Ga₃Al₂N₂As₃ (space group R3m, #160) | GGA-PBE | lattice parameter along the a axis 3.709 Å | lattice parameter c 46.22 Å | density ρ 4.668 g/cm3 | average distance from each atom to its closest neighbor 2.194 Å | shortest center-to-vertex distance in the Al coordination polyhedron 2.190 Å | longest Al bond length in the first coordination shell 2.452 Å
TiCrAlC (space group P3̄m1, #164) | GGA-PBE | lattice parameter along the a axis 2.963 Å | lattice parameter c 13.12 Å | density ρ 4.624 g/cm3 | average distance from each atom to its closest neighbor 2.193 Å | shortest center-to-vertex distance in the Cr coordination polyhedron 1.991 Å | longest Cr bond length in the first coordination shell 1.991 Å
TaPtSe₄ (space group C2/m, #12) | PBE+D3(BJ) | lattice parameter along the a axis 13.08 Å | unit-cell parameter b 3.617 Å | lattice parameter c 6.246 Å | density ρ 8.832 g/cm3 | average distance from each atom to its closest neighbor 2.557 Å | lattice angle β of the conventional cell 118.3 °
In₂GaAlS₆ (space group P6̄m2, #187), pressurized to 2 GPa | r²SCAN | lattice parameter along the a axis 3.924 Å | lattice parameter c 15.33 Å | density ρ 4.213 g/cm3 | average distance from each atom to its closest neighbor 2.423 Å | shortest center-to-vertex distance in the Al coordination polyhedron 2.266 Å | longest Al bond length in the first coordination shell 2.439 Å
SnSi2 (space group P3m1) | GGA-PBEsol | lattice parameter along the a axis 4.107 Å | lattice parameter c 10.08 Å | density ρ 3.946 g/cm3 | average distance from each atom to its closest neighbor 2.467 Å | minimum pair distance r_min around Sn sites 2.548 Å
TiSnS4 (space group P3m1), +2% biaxial strain in the (0001) plane | PBE+D3(BJ) | lattice parameter along the a axis 3.600 Å | lattice parameter c 11.34 Å | density ρ 3.847 g/cm3 | average distance from each atom to its closest neighbor 2.514 Å | shortest center-to-vertex distance in the Sn coordination polyhedron 2.563 Å | longest Sn bond length in the first coordination shell 2.565 Å
Hf3ZrN4 (space group Cmmm), +1% biaxial strain in the (001) plane | GGA-PBE | lattice parameter along the a axis 6.505 Å | unit-cell parameter b 9.190 Å | lattice parameter c 3.194 Å | density ρ 11.87 g/cm3 | average distance from each atom to its closest neighbor 2.266 Å | shortest center-to-vertex distance in the N coordination polyhedron 2.243 Å
CuS (copper(II) sulphide) (space group P4₂/mmc, #131), ε_[110] = +3%, uniaxial | r²SCAN | lattice parameter along the a axis 3.444 Å | lattice parameter c 6.017 Å | density ρ 4.456 g/cm3 | average distance from each atom to its closest neighbor 2.287 Å | shortest center-to-vertex distance in the S coordination polyhedron 2.287 Å | longest S bond length in the first coordination shell 2.287 Å [experiment: unstrained CuS (covellite, P63/mmc): density 4.6 g/cm³]
PtNi3Ge2Si2 (space group P4mm), -1% biaxial strain in the (001) plane | GGA-PBE | lattice parameter along the a axis 3.276 Å | lattice parameter c 9.868 Å | density ρ 8.977 g/cm3 | average distance from each atom to its closest neighbor 2.389 Å | shortest center-to-vertex distance in the Pt coordination polyhedron 2.478 Å | longest Pt bond length in the first coordination shell 2.854 Å
NaZnAs (space group P4/nmm), +0.75% biaxial strain in the (001) plane | GGA-PBEsol | lattice parameter along the a axis 4.155 Å | lattice parameter c 7.013 Å | density ρ 4.479 g/cm3 | average distance from each atom to its closest neighbor 2.728 Å | shortest center-to-vertex distance in the As coordination polyhedron 2.576 Å | longest As bond length in the first coordination shell 2.576 Å [experiment: unstrained NaZnAs (C38, P4/nmm): a = 4.176, c = 7.088 Å]
Nd2NiO4 (space group I4/mmm), at 9 GPa | GGA-PBE (remark: not the ground state) | lattice parameter along the a axis 3.715 Å | lattice parameter c 12.29 Å | density ρ 8.053 g/cm3 | average distance from each atom to its closest neighbor 2.065 Å | shortest center-to-vertex distance in the Nd coordination polyhedron 2.258 Å | longest Nd bond length in the first coordination shell 2.671 Å [experiment: Nd2NiO4 (I4/mmm) at ambient pressure: a = 3.854, c = 12.214 Å (diffraction)]
Mg2InGa3O8 (space group R-3m), +1.6% biaxial strain in the (0001) plane | GGA-PBEsol | lattice parameter along the a axis 6.071 Å | lattice parameter c 14.85 Å | density ρ 5.262 g/cm3 | average distance from each atom to its closest neighbor 2.021 Å | shortest center-to-vertex distance in the Ga coordination polyhedron 2.015 Å | longest Ga bond length in the first coordination shell 2.067 Å